Calculations on Ba2CaNbO6 (C2/m) with LDA yield a N(E) within ~0.2 eV of E_F of 1.012 states/eV per atom.
Calculations on ordered Hf0.5Ti0.5Mo (Fm-3m) with MGGAC yield a calculated band-gap energy of 0.0 eV.
Calculations on InB5P6 (R3) with SCAN yield a harmonic average of the effective mass of holes over crystal directions of 0.352 mₑ.
Calculations on orthorhombic Sb2Se3 (Pnma) (uniaxial [001] strain of +2%) with HSE06+D3 (remark: without LO-TO splitting) yield an ω_max(Γ) of 242 cm⁻¹. In the lab, Sb2Se3 (Pnma) shows a highest zone-centre phonon of 213 cm⁻¹ (at 300 K, by Raman spectroscopy, on a single crystal).
Calculations on BaPdInGa (R3m) with r2SCAN+SOC yield a V/N of 27 Å^3/atom.
Calculations on ordered MoSi0.5Ge1.5 (Cm) with BEEF-vdW yield an E_form of -0.2 eV/atom.
With HSE06, we obtain for Al7As2Sb5 (R3m) a calculated band-gap energy of 1.1 eV.
With r2SCAN, we obtain for ordered Mg0.25Zn0.75O (P-4m2) a mass per unit volume of 5.004 g cm⁻³, an average nearest-neighbor distance of 1.969 Å, a length of lattice vector a of 3.230 Å, a lattice parameter c of 9.047 Å and an average Mg-site bond length (4 nearest neighbors) of 1.963 Å.
With WC, we obtain for Zr6CB5 (P4/mmm) a N(E) within ~0.4 eV of E_F of 0.559 states/eV per atom.
Calculations on BaLaMnO4 (I4mm) with MACE-MPA-0 (machine-learned potential) yield a C44 of 53.29 GPa, a Hill-averaged Poisson ratio of 0.276, an aggregate compressional wave velocity V_P of 4.845 km s⁻¹, a transverse acoustic velocity v_T in polycrystalline form of 2.694 km s⁻¹ and a Debye temperature from elastic wave velocities of 361.6 K.
Calculations on LaNi3Zn2 (Cmmm) with SG4 yield a V/N of 15 Å^3/atom.
With MACE-MPA-0 (machine-learned potential), we obtain for NbPd2Al (P4/mmm) (pressurized to 4 GPa) a lowest optical phonon frequency at Γ (imaginary shown as negative) of 109.8 cm⁻¹.